PET-MAD-S 1.6 (machine-learned potential) predicts that KGaTe2 in I4/mcm has a volume of 32.3 Å³ per atom.
HISS predicts that tantalum diarsenide (TaAs2) in No. 2 has a volume of 17.6 Å³ per atom.
hybrid DFT (HSE06) predicts that AlMg3Ba2 in No. 166 has a volume of 31.8 Å³ per atom. Experimentally, AlMg3Ba2 (P63/mmc) has a volume of 29.41 Å³/atom (293 K, diffraction).
GFN1-xTB (tight binding) gives Ga5InP5Sb in No. 156 (+1.2% biaxial strain in the (0001) plane) a volume of 24.2 Å³ per atom.
r2SCAN+D3(BJ)+SOC predicts that yttrium fluorosulfide (YSF) in No. 62 has a volume of 19.0 Å³ per atom. Experiment gives YSF (P63/mmc) a volume of 19.75 Å³/atom (diffraction).
vdW-DF gives TiNb2HfC4 in No. 10 a volume of 11.7 Å³ per atom.
PET-MAD-S 1.6 (machine-learned potential) predicts that BiCoZr in No. 216 has a volume of 19.6 Å³ per atom.
hybrid DFT (HSE06) predicts that Al2Ga2N3P in No. 156 has a volume of 12.8 Å³ per atom.
PET-OMat-S (machine-learned potential) gives Co4NbTaB4 in No. 65 a volume of 9.7 Å³ per atom.
DFT (r2SCAN) predicts that Ta3Sn in Pm-3n (-1% uniaxial strain along [111]) has a volume of 18.6 Å³ per atom. Measurements on unstrained Ta3Sn (Pm-3n) find a volume of 18.36 Å³/atom (diffraction).
DFT-LDA gives MoNiF6 in No. 148 (remark: doubtful: it relaxed to a cell whose proportions differ from the given one's by over 8%) a volume of 11.0 Å³ per atom.
vdW-DF2 predicts that Ca2SrBr6 in P-62m has a volume of 30.5 Å³ per atom.
DFT (PBEsol) gives Rb3ClI2 in No. 164 a volume of 43.5 Å³ per atom.
hybrid DFT (HSE06) predicts that InGa2NAs2 in No. 8 has a volume of 19.9 Å³ per atom.
HISS predicts that vanadium pentoxide (V2O5) in No. 2 (at 3 GPa) has a volume of 12.1 Å³ per atom. Experimentally, V2O5 (Pmmn) at ambient pressure has a volume of 12.80 Å³/atom (292 K, diffraction).
PET-OMat-S (machine-learned potential) predicts that IrMoVTa in No. 216 has a volume of 15.4 Å³ per atom.